With r2SCAN, we obtain for Zr2HfN3 in No. 164 a resistivity from phonons at 300 K (in the basal plane) of 16.92 μΩ cm, a resistivity from phonons at 300 K (along c) of 18.01 μΩ cm, an electron-phonon coupling constant λ of 0.872 and an electrons' mean free path at 300 K of 4.514 nm. With PBEsol, we obtain for NbWGe4 in P4/mmm a resistivity from phonons at 300 K (in the basal plane) of 14.80 μΩ cm, a resistivity from phonons at 300 K (along c) of 39.51 μΩ cm, an electron-phonon coupling constant λ of 0.225 and an electrons' mean free path at 300 K of 10.88 nm. With r2SCAN, we obtain for hexagonal close-packed Ag (under 1.5 GPa pressure) a resistivity from phonons at 300 K (in the basal plane) of 1.804 μΩ cm, a resistivity from phonons at 300 K (along c) of 1.837 μΩ cm, an electron-phonon coupling constant λ of 0.141 and an electrons' mean free path at 300 K of 48.11 nm. When Ag (Fm-3m) at ambient pressure is measured, the resistivity is 1.59 μΩ cm (DC), the resistivity is 1.6 μΩ cm (bulk) and the electron–phonon coupling constant is 0.13 (recommended thermodynamic lambda). Calculations on NbGa3 in I4/mmm (-1.5% biaxial strain in the (001) plane) with PBEsol yield a resistivity from phonons at 300 K (in the basal plane) of 20.84 μΩ cm, a resistivity from phonons at 300 K (along c) of 18.43 μΩ cm, an electron-phonon coupling constant λ of 0.099 and an electrons' mean free path at 300 K of 27.60 nm. Calculations on hcp Zn in No. 194 with r2SCAN yield a resistivity from phonons at 300 K (in the basal plane) of 5.859 μΩ cm, a resistivity from phonons at 300 K (along c) of 7.057 μΩ cm, an electron-phonon coupling constant λ of 0.452 and an electrons' mean free path at 300 K of 16.23 nm. When it is measured, the resistivity is 5.9 μΩ cm (hexagonal, single crystal, in the basal plane, 298 K), the resistivity is 6 μΩ cm (along c, heading says room temperature, text says near 0 C) and the electron–phonon coupling constant is 0.38 (by McMillan's formula, from measured Tc with mu* = 0.13). Calculations on TaNbMo in I4mm with PBEsol yield a resistivity from phonons at 300 K (in the basal plane) of 8.070 μΩ cm, a resistivity from phonons at 300 K (along c) of 12.42 μΩ cm, an electron-phonon coupling constant λ of 0.462 and an electrons' mean free path at 300 K of 7.989 nm. With PBEsol, we obtain for PtCoO2 in R-3m (+4.5% biaxial strain in the (0001) plane, other dimensions held) (remark: doubtful) a resistivity from phonons at 300 K (in the basal plane) of 3.889 μΩ cm, a resistivity from phonons at 300 K (along c) of 6440 μΩ cm, an electron-phonon coupling constant λ of 0.084 and an electrons' mean free path at 300 K of 37.00 nm. Measurements on unstrained PtCoO2 (R-3m) find a resistivity of 1.82 μΩ cm (in the basal plane, 295 K, ion-beam-patterned bars). Measurements on unstrained PtCoO2 (delafossite, R-3m) find a resistivity of 2.1 μΩ cm (single crystal, in the basal plane, 295 K, four-probe a.c. transport). Calculations on NiAs-type VP with r2SCAN yield a resistivity from phonons at 300 K (in the basal plane) of 35.85 μΩ cm, a resistivity from phonons at 300 K (along c) of 21.51 μΩ cm, an electron-phonon coupling constant λ of 0.276 and an electrons' mean free path at 300 K of 5.442 nm. Calculations on epsilon-HfH2 (+1.6% (001) biaxial strain) with r2SCAN yield a resistivity from phonons at 300 K (in the basal plane) of 11.45 μΩ cm, a resistivity from phonons at 300 K (along c) of 11.91 μΩ cm, an electron-phonon coupling constant λ of 0.205 and an electrons' mean free path at 300 K of 18.27 nm. With r2SCAN, we obtain for bcc Rb (+1.6% (001) biaxial strain, out-of-plane dimension fixed) a resistivity from phonons at 300 K (in the basal plane) of 5.933 μΩ cm, a resistivity from phonons at 300 K (along c) of 5.952 μΩ cm, an electron-phonon coupling constant λ of 0.110 and an electrons' mean free path at 300 K of 45.82 nm. Experimentally, unstrained Rb (Im-3m) has a resistivity of 12.84 μΩ cm (293.15 K). Experimentally, unstrained Rb (bcc, Im-3m) has a resistivity of 12.5 μΩ cm (293.15 K). Calculations on CdTi2 in No. 139 with PBEsol yield a resistivity from phonons at 300 K (in the basal plane) of 35.36 μΩ cm, a resistivity from phonons at 300 K (along c) of 37.23 μΩ cm, an electron-phonon coupling constant λ of 0.411 and an electrons' mean free path at 300 K of 6.724 nm. Calculations on α-Ta2C in No. 164 (under 6 GPa pressure) with PBEsol yield a resistivity from phonons at 300 K (in the basal plane) of 14.77 μΩ cm, a resistivity from phonons at 300 K (along c) of 12.06 μΩ cm, an electron-phonon coupling constant λ of 0.174 and an electrons' mean free path at 300 K of 18.88 nm. As measured, Ta2C (P-3m1) at ambient pressure has a resistivity of 49 μΩ cm (293 K).